## beta-platinum dioxide (Pnnm)
TASK results
theoretical band-gap energy: 0.9 eV
experiment: PtO2 (P-3m1): band gap = 1.3 eV (film, optical)

## monoclinic ScTa(PO$_{4}$)$_{2}$(SO$_{4}$) (Cc)
r2SCAN meta-GGA results
theoretical band-gap energy: 3.8 eV

## orthorhombic CaInO(BO$_{3}$) (Pnma)
HSE06 hybrid DFT results
theoretical band-gap energy: 4.7 eV

## orthorhombic MgZn$_{2}$Se$_{3}$ (Imm2)
r2SCAN+rVV10 results
theoretical band-gap energy: 2.3 eV

## GaS (R-3m)
HSE06 hybrid DFT results
theoretical band-gap energy: 2.4 eV
experiment: GaS (3-layer polytype, R-3m): band gap = 2.55 eV (film, room-temperature photoluminescence)

## Ca11Fe2N10 (Cm)
HSE06 hybrid DFT results
theoretical band-gap energy: 1.6 eV

## pyrochlore cadmium pyroniobate
HSE06 hybrid DFT results
theoretical band-gap energy: 3.6 eV

## hexagonal CsErTe$_{2}$ (P6$_{3}$/mmc)
HSEsol results
remark: 4f levels left out
theoretical band-gap energy: 1.9 eV

## Sr3AlAs3 (Cmce)
TASK results
theoretical band-gap energy: 2.1 eV

## Cd2ZnSe2S (Imm2)
r2SCAN meta-GGA results
theoretical band-gap energy: 1.3 eV

## BaTm2O4 (Cmcm)
r2SCAN meta-GGA results
remark: 4f levels left out
theoretical band-gap energy: 3.5 eV

## Na4Cu3FeO8 (P2/m)
r2SCAN+U results
theoretical band-gap energy: 0.0 eV

## monoclinic K$_{3}$TiSe$_{3}$ (C2/m)
r2SCAN+rVV10 results
theoretical band-gap energy: 0.8 eV

## tetragonal RaTa$_{7}$O$_{9}$ (P4/mmm)
r2SCAN meta-GGA results
theoretical band-gap energy: 0.0 eV

## MgCN2 (R-3m)
HSE06 hybrid DFT results
theoretical band-gap energy: 5.1 eV

## trigonal CaCdSeS (P3m1)
r2SCAN+rVV10 results
theoretical band-gap energy: 1.2 eV

## triclinic Ta$_{2}$As$_{4}$O$_{11}$ (P$\bar{1}$)
G0W0 with spin-orbit coupling results
theoretical band-gap energy: 5.2 eV

## monoclinic LiCaAlN$_{2}$ (P2$_{1}$/c)
r2SCANh results
theoretical band-gap energy: 4.0 eV

## perovskite calcium stannate
HSE06 hybrid DFT results
theoretical band-gap energy: 4.3 eV
experiment: band gap = 4.4 eV (powder, diffuse reflectance)

## AgBTe2 (I-42d)
r2SCAN meta-GGA results
theoretical band-gap energy: 1.5 eV

## magnesium scandium selenide spinel
r2SCAN meta-GGA results
theoretical band-gap energy: 1.5 eV
experiment: band gap = 2.3 eV (powder, optical absorption)

## AgPtO2 (P2/m)
HSE06 hybrid DFT results
theoretical band-gap energy: 1.6 eV

## La3AgO (Cmcm)
r2SCAN+rVV10 results
theoretical band-gap energy: 0.0 eV

## LaSc4Pd5 (P4/mmm)
r2SCAN meta-GGA results
theoretical band-gap energy: 0.0 eV